Calculated properties

In the lab, unstrained SiS2 (bulk chain structure of edge-sharing tetrahedra, Ibam) shows a highest zone-centre phonon of 630 cm⁻¹ (Raman). Calculations on HP3-SiS₂ (biaxially strained by +0.8% in the (110) plane) with r2SCAN (remark: without LO-TO splitting) yield a highest zone-center phonon of 544 cm-1.